DFT results

At the HSE level, the calcium palladium germanide Ca₂Pd₃Ge [R-3m, rhombohedral] shows a calculated band gap of 0.00 eV.
According to HSE, Sn₂ClF₃ [P2₁3, cubic] has a calculated band gap of 4.56 eV.
According to HSE, K2TcI2Br4 [C2/m] has a calculated band gap of 2.36 eV.
According to r²SCAN, Ni₅Rh₃ intermetallic [I-4m2, tetragonal] has a calculated band gap of 0.00 eV.
According to HSE, the gadolinium yttrium fluoride GdYF₆ [P-6, hexagonal] has a calculated band gap of 9.93 eV.
At the HSE level, the sodium lithium scandium bromide NaLi₂ScBr₆ [C2, monoclinic] shows a calculated band gap of 4.60 eV.
According to r2SCAN+U, Pu₃Br₃F₅ [P-62m, hexagonal] has a calculated band gap of 0.00 eV.
At the HSE level, Gd₂CuSe₄O₁₂ [P2₁/c, monoclinic] shows a calculated band gap of 3.86 eV.
In the lab, Ga4As3P (alloy, F-43m) shows a band gap of 1.72 eV (film, photoluminescence). At the GW (G₀W₀@r2SCAN) level, Ga4As3P [P-43m] shows a calculated band gap of 1.79 eV.
At the HSE level, the rubidium chromium tin chloride Rb₂CrSnCl₆ [C2/m, monoclinic] shows a calculated band gap of 2.30 eV.
According to r²SCAN, AgAu5Ge [P4/mmm] has a calculated band gap of 0.00 eV.
According to HSE, MnP-type RhSb has a calculated band gap of 0.00 eV.
According to HSE, laurionite (PbOHCl) has a calculated band gap of 4.44 eV.
At the HSE level, the potassium iron chloride KFeCl₃ [C2/m, monoclinic] shows a calculated band gap of 3.84 eV.
According to GW (G₀W₀@r2SCAN), 6H-perovskite ZnBa₃Sb₂O₉ has a calculated band gap of 4.67 eV.
According to HSE, Engel's salt (KMgH₉C₂O₁₀) has a calculated band gap of 7.03 eV.
At the HSE level, the manganese titanium nitride MnTiN₂ [I4₁/amd, tetragonal] shows a calculated band gap of 0.00 eV.
At the r²SCAN level, the nickel gold antimonide NiAuSb [F-43m, cubic] shows a calculated band gap of 0.00 eV.
According to HSE, Ba2DyReO6 [Fm-3m] (remark: 4f levels left out) has a calculated band gap of 0.74 eV.
At the HSE level, Ca3Mo2Si3O12 [Ia-3d] shows a calculated band gap of 3.40 eV.
At the r²SCAN level, CoRh₇ intermetallic [Fm-3m, cubic] shows a calculated band gap of 0.00 eV.
At the r²SCAN level, Sr2MgAg4Zn3 [P-4m2] shows a calculated band gap of 0.00 eV.
According to r2SCAN+rVV10, C15H18O4S [P-1] has a calculated band gap of 4.16 eV.
At the HSE level, the sodium scandium fluoride Na₂ScF₅ [Cmcm, orthorhombic] shows a calculated band gap of 8.78 eV.
At the HSE level, the sodium zinc indium fluoride NaZnInF₄ [P2₁/m, monoclinic] shows a calculated band gap of 4.38 eV.
At the HSE level, the nickel protactinium oxide NiPa₄O₁₀ [P-1, triclinic] shows a calculated band gap of 0.26 eV.
At the r²SCAN level, Y3In [P63/mmc] shows a calculated band gap of 0.00 eV.
According to HSE, the cadmium neptunium oxide CdNp₄O₁₂ [P-1, triclinic] has a calculated band gap of 2.91 eV.
According to r2SCAN+rVV10, C₁₂H₁₇ClN₂OS [P-1, triclinic] has a calculated band gap of 3.66 eV.
According to r²SCAN, ordered BaPt₃In₀.₅Al₀.₅ [R-3m, rhombohedral] has a calculated band gap of 0.00 eV.
In experiments on Pt2Y (Fd-3m), the band gap is 0 eV (C15, a metal, no gap). At the r²SCAN level, C15 Pt₂Y shows a calculated band gap of 0.00 eV.
According to HSE, TlHgBr3 [P21/m] has a calculated band gap of 2.87 eV.